compound, symmetry, case, functional, remark, V/N [Å³/atom], experiment
CTiZr, "R3m, rhombohedral", -, PET-MAD-S 1.6 (machine-learned potential), -, 15.4, -
ordered Hf0.75Zr0.25O2, "I-42m, tetragonal", under biaxial strain of +1.5% in the (100) plane, PET-MAD-S 1.6 (machine-learned potential), -, 11.4, -
Ba2ScNbO6, Amm2, -, GGA-PBEsol, -, 13.9, -
CoLiOSe, "R3m, rhombohedral", P = 1.5 GPa, GGA-PBEsol, -, 12.0, -
CSiSnZr, "Pmm2, orthorhombic", -, GGA-PBE, -, 18.8, -
AlGaO3, "R-3, rhombohedral", under biaxial strain of +2.4% in the (10-10) plane, MACE-MPA-0 (machine-learned potential), -, 9.6, -
Rb2Se3, "Cmc2_1, orthorhombic", -, vdW-DF-C09, -, 32.1, volume 34.02 Å³/atom (diffraction)
Co2Fe2Mn, "Imm2, orthorhombic", -3% [100] uniaxial strain, MEAM (force field), -, 11.5, -
AlCu, "R-3m, rhombohedral", -, GGA-PBEsol, -, 13.3, AlCu (C2/m): volume 14.03 Å³/atom (diffraction)
Zn2SeTe, R3m, -, PET-MAD-S 1.6+D3(BJ) (machine-learned potential), -, 25.1, -
HgMgS3Zn, "P3m1, trigonal", -, LDA, -, 21.6, -
wurtzite beryllium telluride, -, under biaxial strain of -0.75% in the (0001) plane, vdW-DF-cx, -, 22.2, -
CuFe6Sn4, "R-3m, rhombohedral", P = 10 GPa, GGA-PBEsol, -, 14.0, -
AlC2InZr4, "P-6m2, hexagonal", -, GGA-PBE, -, 18.0, -
1T-SSeSn, -, -, r2SCAN+D3(BJ)-ATM, -, 24.9, -
GaInO3, "R-3, rhombohedral", -4.5% [11-20] uniaxial strain, GGA-PBE, -, 11.5, unstrained GaInO3 (P63/mmc): volume 11.42 Å³/atom (diffraction)
AgGaMgPt, "F-43m, cubic", -, PET-OMAD-S (machine-learned potential), -, 15.8, -
AsB3NP, "Cm, monoclinic", P = 10 GPa, r²SCAN, -, 9.9, -
tungsten triselenide (WSe3), "P-42_1m, tetragonal", -, PBE+D3(BJ), -, 33.5, -
Ta2Nb2WSi5, R-3m, -, GGA-PBEsol, -, 16.3, -
C2In2Mn3Re3, "P4mm, tetragonal", under biaxial strain of -0.5% in the (110) plane, SevenNet-l3i5 (machine-learned potential), not the ground state, 13.5, -
GaAlP2, P3m1, at 20 GPa, r²SCAN, -, 17.6, -
antifluorite magnesium plumbide, -, under biaxial strain of +1.5% in the (001) plane, r²SCAN, -, 27.0, "unstrained Mg2Pb (Fm-3m): volume 26.38 Å³/atom (293 K, diffraction)"
calcium manganite (CaMnO3), "Pm-3m, cubic", P = 5 GPa, r²SCAN, -, 10.1, -
layered perovskite Li2O7SrTa2, "I4/mmm, tetragonal", -, r²SCAN, -, 11.8, volume 11.83 Å³/atom (diffraction)
ZrWTe4, Pc, -, r²SCAN, -, 28.2, -
calcium fluoride (CaF2), "Pmc2_1, orthorhombic", -, revPBE, -, 15.0, CaF2 (Fm-3m): volume 13.59 Å³/atom (diffraction)
ScTiBiAlO6, R3, -, GGA-PBEsol, -, 11.3, -
BiSbSeTe2, Imm2, -, GGA-PBEsol, -, 29.7, -
ordered In1.5Al0.5O3, "R3, rhombohedral", -, MACE-MPA-0+D3(BJ) (machine-learned potential), -, 11.7, -
rock-salt ZnO, Fm-3m, -, BLYP, -, 10.5, ZnO (P63mc): volume 11.80 Å³/atom (diffraction)
AlGa2PSb2, "Imm2, orthorhombic", -, PET-OMat-S (machine-learned potential), -, 26.7, -